First-principles data

1. Al2PSb (R3m), +2% biaxial strain in the (0001) plane: PET-OMat-S (machine-learned potential) mean atomic volume 26.1 Å^3/atom
2. WVSi$_2$ (Pmm2): r2SCAN+rVV10 mean atomic volume 13.8 Å^3/atom
3. GeTi2O6 (C2): RPBE mean atomic volume 18.2 Å^3/atom
4. TiMoCN (P3m1), -3.6% equibiaxial strain in (10$\bar{1}$0): PET-OMAD-S (machine-learned potential) mean atomic volume 9.5 Å^3/atom
5. Co7NiSi8 (R3), -1.5% biaxial strain in the (0001) plane: PET-OMat-S (machine-learned potential) mean atomic volume 10.7 Å^3/atom
6. LiOH (P4/nmm), +2% biaxial strain in the (001) plane: PBE+D3(BJ) mean atomic volume 8.4 Å^3/atom [expt.: unstrained LiOH (P4/nmm): volume = 9.08 Å³/atom (diffraction)]
7. InBAsSb (Pm): r2SCAN mean atomic volume 22.9 Å^3/atom
8. Fe$_3$Co$_2$Ni$_2$ (Cm), +1.5% equibiaxial strain in (010): EAM (force field) mean atomic volume 11.6 Å^3/atom
9. ordered Ba$_{0.8}$Ca$_{0.2}$ZrO$_3$ (Cmmm), under uniaxial strain of -2% in the [001] direction: PET-OMat-S (machine-learned potential) mean atomic volume 14.8 Å^3/atom
10. Li$_2$MnFeO$_4$ (P2): PBEsol mean atomic volume 8.7 Å^3/atom
11. La$_2$NF$_2$Br (P$\bar{6}$m2): LDA mean atomic volume 19.9 Å^3/atom
12. ZrHf$_2$SiO$_8$ (Pm): PET-OMat-S (machine-learned potential) mean atomic volume 11.6 Å^3/atom
13. Ti4MoAl3 (Cm): r2SCAN mean atomic volume 16.1 Å^3/atom
14. TaNbCN (R3m): PET-MAD-S 1.6 (machine-learned potential) mean atomic volume 11.1 Å^3/atom
15. ordered Ge$_{0.25}$Si$_{0.75}$O$_2$ (P3), at p = 6 GPa: PBEsol mean atomic volume 14.3 Å^3/atom
16. silver sulphide (Pn$\bar{3}$m): PET-OMAD-S (machine-learned potential) mean atomic volume 25.3 Å^3/atom [expt.: Ag2S (P21/c): volume = 18.95 Å³/atom (diffraction)]